DFT results

We ran vdW-DF-C09 on Hf3S5Te (space group P31m, trigonal) (remark: without LO-TO splitting) and found that its top zone-centre optical mode is 320 cm^-1.

We ran GGA-PBEsol on SrGaPO (space group P3m1) and found that its average volume per atom is 19 Å3/atom.

When ZnPdLa2As2O2 (space group P-4m2, tetragonal) ((110) biaxial strain, ε = +0.8%) is calculated with HSE06, the computed bandgap is 0.0 eV.

We ran PET-OMAD-S (machine-learned potential) on SnTi2Zr2Sb (space group I4mm, tetragonal) (lattice fixed to that of Zr2Ti2BiSb) (remark: without LO-TO splitting) and found that its top zone-centre optical mode is 276 cm^-1.

We ran r2SCAN+SOC on Ge2Si3C2 (space group R3m, rhombohedral) (under 6 GPa) and found that its density of electronic states g(E) within roughly 0.4 eV on either side of the Fermi level is 0.140 states/eV per atom.

When AgNb (space group P4/nmm, tetragonal) is calculated with LDA, the ΔH_f is 0.1 eV atom⁻¹.

When MgCoRuTa (space group F-43m, cubic) is calculated with r²SCAN, the density of electronic states g(E) within roughly 0.2 eV on either side of the Fermi level is 0.133 states/eV per atom, the free-carrier plasma energy averaged over all directions is 1.517 eV and the directionally averaged resistivity–mean free path product is 74.87 10⁻¹⁶ Ω m².

We ran GGA-PBEsol on ordered Mg0.25Zn0.75S (space group P-4m2, tetragonal) and found that its static dielectric constant is 8.

When In2Au2B (space group Immm, orthorhombic) is calculated with GGA-PBEsol, the average volume per atom is 19 Å3/atom.

When Sn2HfBa3O9 (space group P-3m1, trigonal) is calculated with DD-r2SCANH, the computed bandgap is 5.5 eV.

We ran HSE06 on ordered Ge0.25Sn0.75O2 (space group C2/m, monoclinic) (lattice fixed to that of HfSn3O8) and found that its computed bandgap is 2.0 eV.

We ran GGA-PBEsol on AlNaRbCsH6 (space group F-43m, cubic) ((001) biaxial strain, ε = -0.5%) and found that its average volume per atom is 14 Å3/atom.

We ran Stillinger-Weber (force field) on wurtzite HgSe and found that its average volume per atom is 28 Å3/atom. Experiment gives HgSe (F-43m) a volume of 28.07 Å³/atom (diffraction).

When InAuNi (space group Imma, orthorhombic) is calculated with HSE06, the ΔH_f is -0.1 eV atom⁻¹.

We ran r²SCAN on In3GaN4 (space group Cm) and found that its K_0 is 149 GPa.

We ran PET-OMAD-S (machine-learned potential) on Hf3ZrN (space group Pm-3m) and found that its average volume per atom is 18 Å3/atom.

When FeMnZrP2 (space group F222, orthorhombic) is calculated with GGA-PBEsol, the density of electronic states g(E) within roughly 0.4 eV on either side of the Fermi level is 0.670 states/eV per atom.

We ran PET-OMat-S (machine-learned potential) on Au2Ti (space group P2/m, monoclinic) and found that its max. Γ phonon freq. (computed cell) is 215.7 cm^-1.

When In2Al3GaAs4P2 (space group Cm) is calculated with N12, the average volume per atom is 23 Å3/atom.

When Lu2ZrIn (space group P4/mmm) (on the lattice of Sc2ZrIn) is calculated with revTPSS (remark: doubtful), the Fermi velocity averaged over the Fermi surface is 3.323 10⁵ m/s.

We ran r2SCAN+rVV10 on CdPbAsSb (space group Cc) (remark: doubtful: it includes the strain energy of another functional's geometry) and found that its ΔH_f is 0.0 eV atom⁻¹.

When In2ScBN4 (space group C2/m, monoclinic) is calculated with HSE06, the computed minimum direct energy gap is 1.389 eV.

We ran GGA-PBEsol on Al4Ta2Zr (space group I4/mmm, tetragonal) and found that its K_0 is 143 GPa.

When Ca2C3 (space group Pnnm) is calculated with PBEsol+D3(BJ), the average volume per atom is 16 Å3/atom.